With DD-PBE0, we obtain for V substituting for Al in elpasolite Rb2NaAlF6 in Fm-3m (1 in 4) (remark: doubtful) a calculated max. energy gap near EF of 8.066 eV.
With HSE, we obtain for Ga5AlN4P2 in R3 a calculated max. energy gap near EF of 1.384 eV and a calculated HOMO-LUMO gap of 1.384 eV.
Calculations on the point defect H_i× in NiTaO4 in I4_1md, #109 (36-atom simulation cell) with HISS yield a calculated max. energy gap near EF of 1.078 eV, a net magnetic moment of the simulation cell (spin only) of 7 Bohr magnetons and a largest local magnetic moment (spin contribution) of 1.635 Bohr magnetons.
Calculations on Sb substituting for Ge in Zr2TiGeO8 in P2 (1 in 4) with DD-r2SCANH yield a calculated max. energy gap near EF of 3.695 eV, a calculated HOMO-LUMO gap of 1.559 eV, a net magnetic moment of the simulation cell (spin only) of 1 Bohr magnetons and a largest local magnetic moment (spin contribution) of 0.162 Bohr magnetons.
With DD-r2SCANH, we obtain for the point defect Li_i× in BaVAsO6 in P312, #149 (27-atom simulation cell) a calculated max. energy gap near EF of 1.881 eV, a calculated HOMO-LUMO gap of 0.000 eV, a net magnetic moment of the simulation cell (spin only) of 1 Bohr magnetons and a largest local magnetic moment (spin contribution) of 0.346 Bohr magnetons.
Calculations on Sc2HfSiO7 in Cm, #8 with TASK yield a calculated max. energy gap near EF of 5.890 eV and a calculated HOMO-LUMO gap of 5.890 eV.
With HSE, we obtain for chalcopyrite AgAlSe2 in I-42d a calculated max. energy gap near EF of 2.301 eV and a calculated HOMO-LUMO gap of 2.301 eV. In experiments on it, the band gap is 2.55 eV (chalcopyrite).
Calculations on MgCoF5 in C2/c, #15 with r²SCAN (remark: not the ground state) yield a calculated max. energy gap near EF of 1.287 eV and a calculated HOMO-LUMO gap of 1.287 eV.
Calculations on the point defect Zn_Cu in Cu3TaS3Te in R3m, #160 (1 out of 12) with HSE yield a calculated max. energy gap near EF of 2.009 eV and a calculated HOMO-LUMO gap of 0.000 eV.
With AM05, we obtain for Rb2HgO2 in I4/mmm, #139 a calculated max. energy gap near EF of 2.237 eV and a calculated HOMO-LUMO gap of 2.237 eV.
With GW (G0W0@r2SCAN), we obtain for InAl3P3As in Pmm2, #25 a calculated max. energy gap near EF of 2.120 eV and a calculated HOMO-LUMO gap of 2.120 eV.
Calculations on chalcopyrite CuGaTe2 in I-42d with HSEsol yield a calculated max. energy gap near EF of 1.472 eV and a calculated HOMO-LUMO gap of 1.472 eV. Experimentally, it has a band gap of 1.24 eV (chalcopyrite).
With HSE, we obtain for Te substituting for Ta in ZnTa2O6 in P42/mnm (1 in 8) (remark: doubtful: a missing or small moment may come from starting with too little spin, or none) a calculated max. energy gap near EF of 2.331 eV, a calculated HOMO-LUMO gap of 0.000 eV, a net magnetic moment of the simulation cell (spin only) of 0.000 Bohr magnetons and a largest local magnetic moment (spin contribution) of 0.000 Bohr magnetons. In experiments on undoped ZnTa2O6 (Pbcn), the band gap is 4.36 eV.
Calculations on the point defect V_Si× in Cu2In2SiS6 in Cc, #9 (44-atom simulation cell) with HSE yield a calculated max. energy gap near EF of 1.444 eV and a calculated HOMO-LUMO gap of 0.000 eV.
With HSE06+D3(BJ), we obtain for YInSe3 in R3m, #160 a calculated max. energy gap near EF of 1.486 eV and a calculated HOMO-LUMO gap of 1.486 eV.
With HSE, we obtain for ThCdNAs in R-3m, #166 a calculated max. energy gap near EF of 1.110 eV and a calculated HOMO-LUMO gap of 1.110 eV.
With HSE, we obtain for the point defect Pb_In in AgCd2InSe4 in I-42m, #121 (1 out of 4) a calculated max. energy gap near EF of 0.420 eV and a calculated HOMO-LUMO gap of 0.000 eV.
With HSE, we obtain for the point defect Sn_As in GaAl3P2As2 in Amm2, #38 (1 out of 8) (remark: doubtful) a calculated max. energy gap near EF of 0.737 eV, a net magnetic moment of the simulation cell (spin only) of 0.000 Bohr magnetons and a largest local magnetic moment (spin contribution) of 0.000 Bohr magnetons.
With HSE, we obtain for the point defect S_O in AgAlO2 in P6_3/mmc, #194 (6.25% S doping) a calculated max. energy gap near EF of 2.797 eV and a calculated HOMO-LUMO gap of 2.797 eV. Experiment gives undoped AgAlO2 (Pna21) a band gap of 2.83 eV.
Calculations on a neutral Li interstitial in CaSb2O4 in C2/m (28-atom cell) with r²SCAN yield a calculated max. energy gap near EF of 2.180 eV and a calculated HOMO-LUMO gap of 0.573 eV.
With HSE, we obtain for the point defect Sn_Ge in GeSi8C in Cm, #8 (1 out of 4) (remark: doubtful: the cell isn't fully relaxed) a calculated max. energy gap near EF of 0.247 eV and a calculated HOMO-LUMO gap of 0.247 eV.
Calculations on the point defect F_O (next to 4 Mg and 2 Ni) in MgNiO2 in Pmmm, #47 (1 out of 24) with DD-RSH-CAM (remark: doubtful: the moment doesn't fit the electron count, so bands are partly filled on this k-mesh) yield a calculated max. energy gap near EF of 3.171 eV, a calculated HOMO-LUMO gap of 0.000 eV, a net magnetic moment of the simulation cell (spin only) of 0.750 Bohr magnetons and a largest local magnetic moment (spin contribution) of 1.819 Bohr magnetons.
Calculations on NiN2S2 in C2/m with r2SCAN+rVV10 yield a calculated max. energy gap near EF of 0.592 eV and a calculated HOMO-LUMO gap of 0.592 eV.
With EV93, we obtain for wurtzite ZnSe a calculated max. energy gap near EF of 2.016 eV and a calculated HOMO-LUMO gap of 2.016 eV. When ZnSe (P63mc) is measured, the band gap is 2.83 eV (wurtzite, 300 K).
Calculations on the point defect Br_Te (site 4 of 4) in HgZn3Te4 in R3m, #160 (1 out of 16) with HSE yield a calculated max. energy gap near EF of 0.813 eV and a calculated HOMO-LUMO gap of 0.000 eV.
With HSE12, we obtain for the point defect V_Se× (site 3 of 3) in WMoSSe3 in P-6m2, #187 (36-atom simulation cell) a calculated max. energy gap near EF of 0.923 eV and a calculated HOMO-LUMO gap of 0.923 eV.
With PBEsol+U, we obtain for tavorite LiNiSO4F a calculated max. energy gap near EF of 4.201 eV and a calculated HOMO-LUMO gap of 4.201 eV.
With DD-RSH-CAM, we obtain for the point defect V_S× (3-fold site) in La4MnOS6 in P6_3mc, #186 (24-atom simulation cell) (remark: not the ground state) a calculated max. energy gap near EF of 2.020 eV, a calculated HOMO-LUMO gap of 0.801 eV, a net magnetic moment of the simulation cell (spin only) of 10 Bohr magnetons and a largest local magnetic moment (spin contribution) of 4.601 Bohr magnetons.
With DD-RSH-CAM, we obtain for a neutral H vacancy in SrHOI in P63mc (32-atom cell) (remark: doubtful) a calculated max. energy gap near EF of 4.172 eV.
Calculations on the point defect As_P in NaAg2PS4 in I-42m, #121 (1 out of 4) with PBE0 yield a calculated max. energy gap near EF of 3.126 eV and a calculated HOMO-LUMO gap of 3.126 eV.
With HSE06+D3(BJ), we obtain for the point defect Br_i× in Ca2HgBr6 in C2/m, #12 (27-atom simulation cell) (remark: doubtful: a missing or small moment may come from starting with too little spin, or none) a calculated max. energy gap near EF of 1.312 eV and a calculated HOMO-LUMO gap of 0.000 eV.
Calculations on the point defect Al_Cd (next to 4 S) in Pb3Cd3S4Se2 in Cm, #8 (1 out of 9) with HSE yield a calculated max. energy gap near EF of 1.462 eV and a calculated HOMO-LUMO gap of 0.000 eV.